With PET-OMat-S (machine-learned potential), we obtain for Co2NiAg (I4/mmm) (remark: without LO-TO splitting) a highest optical phonon frequency at Γ of 245 cm-1.

With PET-OMAD-S (machine-learned potential), we obtain for wurtzite indium antimonide (P6$_{3}$mc) (remark: without LO-TO splitting) a highest optical phonon frequency at Γ of 174 cm-1. When InSb (zinc blende, F-43m) is measured, the highest zone-centre phonon is 180 cm⁻¹ (Raman spectroscopy).

Calculations on D022 tantalum trialuminide with EAM (force field) (remark: without LO-TO splitting) yield a highest optical phonon frequency at Γ of 277 cm-1.

With SevenNet-0 (machine-learned potential), we obtain for rhombohedral RuIrNi$_{2}$Al$_{4}$ (R$\bar{3}$m) (remark: without LO-TO splitting) a highest optical phonon frequency at Γ of 289 cm-1.

With MACE-MPA-0 (machine-learned potential), we obtain for hexagonal MoSiC$_{2}$ (P6$_{3}$mc) ((0001)-plane biaxial strain: +2%, cell clamped out of plane) (remark: without LO-TO splitting) a highest optical phonon frequency at Γ of 633 cm-1.

Calculations on SrHgAsBr (Pmm2) with PET-MAD-S 1.6 (machine-learned potential) (remark: without LO-TO splitting) yield a highest optical phonon frequency at Γ of 231 cm-1.

With DFT-PBEsol, we obtain for cubic Zr$_{3}$GeO$_{8}$ (P$\bar{4}$3m) (remark: without LO-TO splitting) a highest optical phonon frequency at Γ of 726 cm-1.

With PBE+D3(BJ), we obtain for wurtzite boron nitride (uniaxial [0001] strain of +1.5%, laterally clamped) (remark: without LO-TO splitting) a highest optical phonon frequency at Γ of 1109 cm-1. Experimentally, unstrained BN (hexagonal, AA' stacking, P63/mmc) has a highest zone-centre phonon of 1366 cm⁻¹ (Raman spectroscopy).

With DFT (LDA), we obtain for a 2D sheet of VTe$_{2}$ (vanadium ditelluride) (constrained to the TaTe$_{2}$ lattice) (remark: without LO-TO splitting) a highest optical phonon frequency at Γ of 286 cm-1.

With PET-OMat-S+D3(BJ) (machine-learned potential), we obtain for trigonal BeZnSe$_{2}$ (P3m1) (sheared by +4.5% between the [0001] and [11$\bar{2}$0] axes) (remark: without LO-TO splitting) a highest optical phonon frequency at Γ of 515 cm-1.

Calculations on trigonal WMoS$_{2}$Se$_{2}$ (P3m1) ((0001) biaxial strain, ε = +3%) with PBE+D3(BJ) (remark: without LO-TO splitting) yield a highest optical phonon frequency at Γ of 424 cm-1.

With DFT-PBEsol, we obtain for cubic PtAg$_{3}$ (Pm$\bar{3}$m) ((001) biaxial strain, ε = +0.75%) (remark: without LO-TO splitting) a highest optical phonon frequency at Γ of 188 cm-1.

With DFT-PBEsol, we obtain for SiGe (I-4m2) (remark: without LO-TO splitting) a highest optical phonon frequency at Γ of 471 cm-1. In the lab, Si0.5Ge0.5 (diamond-type random alloy, Fd-3m) shows a highest zone-centre phonon of 490 cm⁻¹ (film, 300 K, Raman scattering).

With PET-OMAD-S+D3(BJ) (machine-learned potential), we obtain for trigonal ZrPCl (P3m1) (remark: without LO-TO splitting) a highest optical phonon frequency at Γ of 353 cm-1.

With revPBE, we obtain for diamond cubic tin (remark: without LO-TO splitting) a highest optical phonon frequency at Γ of 171 cm-1. Experiment gives Sn (alpha-Sn, diamond structure, Fd-3m) a highest zone-centre phonon of 197 cm⁻¹ (film, Raman spectroscopy).

With MACE-MPA-0 (machine-learned potential), we obtain for hcp scandium (P6$_{3}$/mmc) (P = 6 GPa) (remark: without LO-TO splitting) a highest optical phonon frequency at Γ of 250 cm-1. Experimentally, Sc (P63/mmc) at ambient pressure has a highest zone-centre phonon of 230.5 cm⁻¹ (inelastic neutron scattering).

With MACE-MPA-0 (machine-learned potential), we obtain for trigonal Ca$_{4}$AlGa$_{3}$Si$_{4}$H$_{4}$ (P3m1) (remark: without LO-TO splitting) a highest optical phonon frequency at Γ of 1206 cm-1.

With PET-MAD-S 1.6 (machine-learned potential), we obtain for tetragonal InLiO (P4/mmm) ((110) biaxial strain, ε = -0.8%) (remark: without LO-TO splitting) a highest optical phonon frequency at Γ of 364 cm-1.

With DFT-PBEsol, we obtain for monoclinic TaNbV$_{2}$O$_{10}$ (Pm) ((100) biaxial strain, ε = -2.4%) (remark: without LO-TO splitting) a highest optical phonon frequency at Γ of 1023 cm-1.

With PET-OMat-S (machine-learned potential), we obtain for orthorhombic GaAl$_{2}$AsSb$_{2}$ (Imm2) (P = 6 GPa) (remark: without LO-TO splitting) a highest optical phonon frequency at Γ of 382 cm-1.

Calculations on a sheet of BiSbSe3 with rev-vdW-DF2 (remark: without LO-TO splitting) yield a highest optical phonon frequency at Γ of 195 cm-1.

Calculations on InAlO3 (R3m) with SevenNet-0+D3(BJ) (machine-learned potential) (remark: without LO-TO splitting) yield a highest optical phonon frequency at Γ of 662 cm-1.

Calculations on cubic TiMoPt$_{4}$ (F$\bar{4}$3m) with PET-OMat-S (machine-learned potential) (remark: without LO-TO splitting) yield a highest optical phonon frequency at Γ of 294 cm-1.

Calculations on Co2NiCu (R3m) with EAM (force field) (remark: without LO-TO splitting) yield a highest optical phonon frequency at Γ of 311 cm-1.

Calculations on cubic CdCo$_{3}$O$_{4}$ (Pm$\bar{3}$m) with DFT-PBEsol (remark: not the ground state; without LO-TO splitting) yield a highest optical phonon frequency at Γ of 564 cm-1.

Calculations on cubic aluminum nitride (F$\bar{4}$3m) (+1% [001] uniaxial strain) with DFT-PBE (remark: without LO-TO splitting) yield a highest optical phonon frequency at Γ of 638 cm-1. When AlN (F-43m) is measured, the highest zone-centre phonon is 646 cm⁻¹ (film, infrared spectroscopic ellipsometry).

With PET-OMAD-S (machine-learned potential), we obtain for trigonal InAl$_{2}$Sb$_{3}$ (P3m1) (+1% [1$\bar{1}$00] uniaxial strain) (remark: without LO-TO splitting) a highest optical phonon frequency at Γ of 315 cm-1.

With PET-OMat-S+D3(BJ) (machine-learned potential), we obtain for a 2D sheet of WSSe (remark: without LO-TO splitting) a highest optical phonon frequency at Γ of 417 cm-1.

With SevenNet-0 (machine-learned potential), we obtain for Na2YTe2F (Cmmm) (remark: without LO-TO splitting) a highest optical phonon frequency at Γ of 162 cm-1.

With WC, we obtain for hexagonal RbCl (rubidium chloride) (P6$_{3}$/mmc) (remark: without LO-TO splitting) a highest optical phonon frequency at Γ of 126 cm-1. In experiments on RbCl (Fm-3m), the highest zone-centre phonon is 118 cm⁻¹ (film, far-infrared transmission).

Calculations on orthorhombic MgAg$_{2}$ (Immm) (-1.5% [001] uniaxial strain) with DFT-r2SCAN (remark: without LO-TO splitting) yield a highest optical phonon frequency at Γ of 224 cm-1.

With PET-MAD-S 1.6 (machine-learned potential), we obtain for rutile ruthenium dioxide (+0.5% [001] uniaxial strain) (remark: without LO-TO splitting) a highest optical phonon frequency at Γ of 701 cm-1. Measurements on unstrained RuO2 (rutile, P42/mnm) find a highest zone-centre phonon of 716 cm⁻¹ (single crystal, B2g, highest of Raman-active modes only, Raman scattering).